Simulation summary

r2SCAN+rVV10 gives SnVTe₄ [P3m1] a net moment of 0.27 μB/atom.
r2SCAN gives MnLaGe₂O₇ [Cmme] a net moment of 0.00 μB/atom.
PBE gives Sn₆ZnFe₂Ca₂ [Cmcm] a net moment of 0.00 μB/atom.
PBE gives GeFeH2 [Cmmm] a net moment of 0.00 μB/atom.
LDA predicts that Fe4Pt5Ni7 [P-4m2] has a net moment of 1.14 μB/atom.
LDA gives a nanosheet of VSeTe (uniaxial ΔL/L0 = +0.75% along the in-plane direction orthogonal to a shortest lattice vector) a net moment of 0.18 μB/atom.
PBE gives CuNi₆Co [P4/mmm] (under uniaxial strain of +1.6% in the [001] direction) a net moment of 0.65 μB/atom.
When NiMnO3 (R-3) is measured, the saturation moment per atom is 0.14 μB (ilmenite, approximate, per formula unit). PBE predicts that ilmenite-type NiMnO₃ has a net moment of 0.20 μB/atom.
PBEsol predicts that Mn₂GeMoO₇ [Cm] (biaxial ε∥ = -1%, (001) plane) has a net moment of 0.91 μB/atom.
PBE+U gives MnNi₃K₂F₁₂ [R3̄m] a net moment of 0.50 μB/atom.
Experimentally, Co2FeSi (Fm-3m) has a saturation moment per atom of 1.48 μB (full Heusler). PBEsol predicts that Co₂FeSi [Fm3̄m] has a net moment of 1.32 μB/atom.
HSE06 gives MnSe (manganese selenide) [R3̄m] a net moment of 0.00 μB/atom.
PBE predicts that Cr₂NiSe₄ [Fd3̄m] (remark: doubtful) has a net moment of 0.63 μB/atom.
PBEsol predicts that RuAlO₃ [Pm3̄m] (remark: not the ground state; doubtful: the run may have ended in a false, metastable or unconverged electronic or spin state) has a net moment of 0.00 μB/atom.
PBE gives Co₃Ta₃C [Fd3̄m] a net moment of 0.18 μB/atom.
r2SCAN gives Ni₂Co₃Fe₃ [Pmmm] a net moment of 1.85 μB/atom.
r2SCAN+rVV10 gives TiY₃O₆ [P6̄2m] (biaxial ε∥ = +1%, (0001) plane) a net moment of 0.08 μB/atom.
PBE predicts that NiCo₂Pt [P3m1] (under uniaxial strain of -2.4% in the [11̄00] direction, other dimensions fixed) has a net moment of 1.09 μB/atom.
PBE gives Ni₃Mn₃Ge₂ [Amm2] a net moment of 0.83 μB/atom.
PBE gives CoMn₄C₂P [I4/mcm] a net moment of 0.00 μB/atom.
r2SCAN+rVV10 predicts that ZnMnTe₂ [R3m] (remark: not the ground state) has a net moment of 1.25 μB/atom.
PBE+U gives TaNb₂VO₈ [P2/m] a net moment of 0.21 μB/atom.
PBEsol gives CrGe₂S₃ [Immm] a net moment of 0.67 μB/atom.
Experiment gives Fe3Ge (Pm-3m) a saturation moment per atom of 1.65 μB (cubic). PBE predicts that Fe₃Ge [Pm3̄m] has a net moment of 1.58 μB/atom.
PBEsol predicts that PbCrO₄ [Cmmm] (+1% equibiaxial strain in (001), other strain components zero) has a net moment of 0.33 μB/atom.
PBE predicts that BiFeSrBaSe₆ [F4̄3m] (under 0.5 GPa pressure) has a net moment of 0.32 μB/atom.
RPBE predicts that Mn₅Se₈ [C2/m] has a net moment of 0.19 μB/atom.
Measurements on CdCr2S4 (Fd-3m) find a net moment of 0.857 μB/atom (at 2 K, by SQUID magnetometry, on a single crystal). rSCAN gives spinel cadmium chromium sulfide [Fd3̄m] (FM spin arrangement) a net moment of 0.86 μB/atom.
PBE predicts that CuAu-I-type MnPt (P = 10 GPa, initial space group Cmmm) has a net moment of 2.00 μB/atom.
PBEsol predicts that CoTi [Pm3̄m] (under 8 GPa pressure) (remark: doubtful) has a net moment of 0.30 μB/atom.
PBE+U predicts that V₃CoAgO₈ [Cm] has a net moment of 0.39 μB/atom.
PBE predicts that CuO₂ (copper peroxide) [Fd3̄m] (biaxial ε∥ = -2%, (001) plane) has a net moment of 0.33 μB/atom.